First-principles data

At the RPBE level, Zn2Sn2Sb3P [C2] (compare: elements) shows a band gap in RPBE of 0.00 eV.
At the r²SCAN level, a dilute Rh solute in γ-Nb5Si3 shows a heat of solution of Rh of -0.22 eV, a heat of solution of Rh at saturation of 0.95 eV and a change of volume by one atom of Rh of 1.6 Å³.
At the HSE06 level, Cd2Sn2SbAs3 [C2] shows a calculated band gap of 0.18 eV.
At the HSE06 level, SnSiO4 [Cmcm] shows a calculated least direct gap of 3.93 eV.
At the r²SCAN level, γ-ZrH [P42/mmc] shows a volume of 13.1 Å³ per atom. Experimentally, it has a volume of 13.01 Å³/atom (diffraction).
According to r2SCAN+rVV10, InAsS4 [I-4] has a bulk modulus of 23 GPa.
According to GGA-PBEsol, Heusler ScNi2Al has a net moment of 0.00 μB per atom.
According to DD-RSH-CAM with spin-orbit coupling, Mg2Al2Se4S [P-3m1] has a calculated excess of the least direct gap over the band gap by DD-RSH-CAM of 0.00 eV.
According to HSE06, Er2Ti2O7 [Fd-3m] has a volume of 11.4 Å³ per atom.
At the r²SCAN level, TaAl7 [Fm-3m] shows an energy of formation of -0.06 eV per atom.
At the r²SCAN level, the (114) surface of SrAg2Au [I4/mmm] (remark: perhaps lowered by a distortion) shows a surface energy of 0.35 J/m².
According to r²SCAN, TbRhSb [Pnma] (remark: 4f levels left out) has a calculated band gap of 0.00 eV.
At the HSE06 level, BiAl(BO3)2 [R-3] shows a calculated least direct gap of 5.80 eV and a calculated band gap with spin-orbit coupling of 4.46 eV.
According to r²SCAN, MgRh6SiAs3 [P-6m2] has a net moment of 0.00 μB per atom.
According to r²SCAN, AlN has a net moment of 0.00 μB per atom.
According to r²SCAN, Ni4Si [Cmmm] has a volume of 10.4 Å³ per atom.
At the HSE06 level, ZnIn2SnN4 [Pmn2_1] shows a calculated least direct gap of 0.99 eV and a calculated band gap with spin-orbit coupling of 0.99 eV.
According to RPBE, Ba(BF4)F [Pmn2_1] (compare: mixture) has a volume in RPBE of 15.53 Å³ per atom and a formation energy in RPBE of -3.278 eV per atom.
According to DD-r2SCANH with spin-orbit coupling, NaLaOsH6 [F-43m] has an excess of the least direct gap over the band gap by DD-r2SCANH of 0.26 eV.
According to r²SCAN, η-Mo4O11 has a volume of 15.0 Å³ per atom. As measured, it has a volume of 14.87 Å³/atom (diffraction).
At the r2SCAN+U+rVV10 level, Sr2Mn2O5 [Pbam] shows a bulk modulus of 125 GPa.
At the r²SCAN level, NdCoSi2(101) surface [Cmcm] (non-spin-polarized) shows a surface energy of 1.54 J/m².
According to the study of doping limits (r2SCAN, against HSE06's band edges), Cu2MoO4 [Fddd] has a n-type doping limit below the conduction-band bottom of 1.26 eV and a p-type doping limit above the valence-band top of -0.09 eV.
According to r²SCAN, Nb3Au2 [I4/mmm] has a shear modulus of 61 GPa and a Young's modulus of 166 GPa.